Calculated properties

PBE+D3 run on ε-Bi2O3 (Pccn), -0.5% biaxial strain in the (100) plane finished: cell volume per atom = 18.5 Å³ per atom; vs measured: unstrained Bi2O3 (Pccn): volume = 17.62 Å³/atom (293 K, diffraction)
rigid-ion Morse (force field) run on Ti₃SnO₈ (P3m1) finished: cell volume per atom = 24.6 Å³ per atom
SevenNet-0 (machine-learned potential) run on ordered Ge₀.₆₂₅Si₀.₃₇₅ (Cm), uniaxial strain ε = -1% along [010] finished: cell volume per atom = 22.3 Å³ per atom
GGA-PBEsol run on MgCdSnGeO6 (R3), -2% uniaxial strain along [1-100] finished: cell volume per atom = 10.9 Å³ per atom
MACE-MPA-0 (machine-learned potential) run on Mn2SnMoO7 (Cm), +2% biaxial strain in the (001) plane (remark: doubtful: it relaxed to a cell whose proportions differ from the given one's by over 8%) finished: cell volume per atom = 15.2 Å³ per atom
GGA-PBEsol run on VSi₃ (Pm-3n) finished: cell volume per atom = 13.1 Å³ per atom
GGA-PBEsol run on Ta (Im-3m) finished: cell volume per atom = 17.7 Å³ per atom; vs measured: volume = 18.06 Å³/atom (diffraction)
revPBE run on AlGa₂Sb₃ (I-4m2) finished: cell volume per atom = 31.2 Å³ per atom
MACE-MPA-0 (machine-learned potential) run on AlAgAs₂P₂ (C2), at p = 0.5 GPa finished: cell volume per atom = 21.3 Å³ per atom
r²SCAN run on Si3C (R3m) finished: cell volume per atom = 14.7 Å³ per atom
rVV10 run on WMoSe2Te2 (P3m1) finished: cell volume per atom = 23.9 Å³ per atom
GGA-PBEsol run on Cd3MgZn2O6 (P31m) finished: cell volume per atom = 13.8 Å³ per atom
PBE+U run on AgNi₅F₁₂ (Cmmm) finished: cell volume per atom = 12.1 Å³ per atom
MACE-MPA-0+D3(BJ) (machine-learned potential) run on AlScYN₃ (Imm2), at p = 12 GPa finished: cell volume per atom = 10.8 Å³ per atom
MACE-MPA-0 (machine-learned potential) run on Ba₂OBr₂ (Ibam) finished: cell volume per atom = 33.4 Å³ per atom
GGA-PBE run on Ni (Fm-3m) finished: cell volume per atom = 10.9 Å³ per atom; vs measured: volume = 10.94 Å³/atom (293 K, diffraction)
GGA-PBE run on Sn2Sb2Se5 (Cm) finished: cell volume per atom = 29.4 Å³ per atom
PET-OMat-S (machine-learned potential) run on MnPtO₄ (Cmmm) finished: cell volume per atom = 10.7 Å³ per atom
GGA-PBEsol run on Fe3Si (Fm-3m) finished: cell volume per atom = 10.7 Å³ per atom; vs measured: volume = 11.24 Å³/atom (diffraction)
CHGNet 0.3.0 (machine-learned potential) run on antifluorite K₂Te, at p = 2 GPa finished: cell volume per atom = 41.4 Å³ per atom; vs measured: K2Te (Fm-3m) at ambient pressure: volume = 45.15 Å³/atom (diffraction)
GGA-PBE run on Zn₂Cd₄S₅Te (P3m1) finished: cell volume per atom = 25.6 Å³ per atom
GGA-PBE run on MnCrSe₂ (Imm2) finished: cell volume per atom = 18.8 Å³ per atom
GGA-PBE run on YTaCu2Si4 (P4mm), +1.6% biaxial strain in the (110) plane finished: cell volume per atom = 16.4 Å³ per atom
PET-MAD-S 1.6 (machine-learned potential) run on CdSrSi₃ (I4mm) finished: cell volume per atom = 21.1 Å³ per atom